Calculated properties

ordered AlSb0.5P0.5 (R3m); r2SCAN; average volume per atom 24.8 Å3/atom
gersdorffite-P213 (NiAsS); r2SCAN; average volume per atom 15.2 Å3/atom [measured: volume 15.28 Å³/atom (diffraction)]
PbCu2SiS4 (P3_221); HSE06+D3; average volume per atom 19.2 Å3/atom
Tl2GeTe5 (P4/mbm); r2SCAN+rVV10; average volume per atom 32.3 Å3/atom